Computed values

HISS run on NaCeOsH6 (space group F-43m), at 8 GPa finished: volume = 9.6 Å³ per atom
r²SCAN run on orthorhombic ordered Ta₀.₅Nb₀.₅As (space group Imm2) finished: volume = 17.5 Å³ per atom
PBEsol run on orthorhombic ordered Cd₀.₅Mg₀.₅S₀.₂₅Se₀.₇₅ (space group Amm2) finished: volume = 26.2 Å³ per atom
GFN1-xTB (tight binding) run on orthorhombic GeSi₂ (space group Imma), biaxially strained by -3% in the (001) plane finished: volume = 22.0 Å³ per atom
MACE-MPA-0+D3(BJ) (machine-learned potential) run on trigonal ScIn₃Ga₂N₆ (space group P3m1) finished: volume = 14.0 Å³ per atom
rVV10 run on monoclinic HfZrTiSe₄S₂ (space group Cm) finished: volume = 23.9 Å³ per atom
PBEsol run on hexagonal AuInSn (space group P6₃mc) finished: volume = 23.8 Å³ per atom
PBEsol run on cubic CdIrNiPb (space group F4̄3m) finished: volume = 16.6 Å³ per atom
LDA+U run on trigonal ordered ZnS₀.₅Se₀.₅ (space group P3m1), external pressure of 4 GPa finished: volume = 18.8 Å³ per atom
PET-OMAD-S (machine-learned potential) run on orthorhombic ordered Mg₀.₂₅Zn₀.₇₅S₀.₅Se₀.₅ (space group Amm2) finished: volume = 21.6 Å³ per atom
r2SCAN+rVV10+SOC run on rhombohedral ordered Mg₀.₄Zn₀.₆S₀.₈Te₀.₂ (space group R3m), biaxially strained by +0.75% in the (0001) plane finished: volume = 22.6 Å³ per atom
SevenNet-0 (machine-learned potential) run on Heusler MnRu₂Sn (remark: not the ground state) finished: volume = 15.2 Å³ per atom
PET-MAD-S 1.6+D3(BJ) (machine-learned potential) run on trigonal TiSn₃S₃Se₅ (space group P3m1), +1.6% strain applied along the [11̄00] axis finished: volume = 24.1 Å³ per atom
PET-OMAD-S (machine-learned potential) run on rock-salt magnesium selenide (space group Fm3̄m), -3% strain applied along the [111] axis finished: volume = 19.9 Å³ per atom
HSE06+D3(BJ) run on rhombohedral ordered In₀.₂₅Ga₀.₇₅Te₀.₅Se₀.₅ (space group R3m), biaxially strained by -0.5% in the (0001) plane finished: volume = 26.9 Å³ per atom
r²SCAN run on tetragonal HfTiN₂S (space group I4mm), biaxially strained by +0.5% in the (001) plane finished: volume = 18.4 Å³ per atom
r²SCAN run on tetragonal Ti₃TaIn₂ (space group P4/mmm), external pressure of 2.5 GPa finished: volume = 18.1 Å³ per atom
PET-OMAD-S (machine-learned potential) run on tetragonal AgCuHgSnSe₄ (space group I4̄) finished: volume = 25.6 Å³ per atom
LDA run on cubic scandium fluoride finished: volume = 15.7 Å³ per atom [experiment: volume 16.15 Å³/atom (300 K, diffraction)]
r2SCAN+D3(BJ)-ATM+SOC run on tetragonal WRu₂In (space group P4/mmm) finished: volume = 15.6 Å³ per atom
optB86b-vdW run on tetragonal Li₃TaO₄ (lithium orthotantalate) (space group I4̄2m) finished: volume = 11.5 Å³ per atom [experiment: Li3TaO4 (C2/c): volume 9.43 Å³/atom (293 K, diffraction)]
PBEsol run on orthorhombic PtSn₂ (space group Pnnm) finished: volume = 22.7 Å³ per atom [experiment: PtSn2 (Fm-3m): volume 22.25 Å³/atom (diffraction)]
HSE06 run on monoclinic ordered BaGa₂Te₁.₅Se₂.₅ (space group Pm) finished: volume = 32.0 Å³ per atom
r²SCAN run on half-Heusler HfRhAs finished: volume = 18.4 Å³ per atom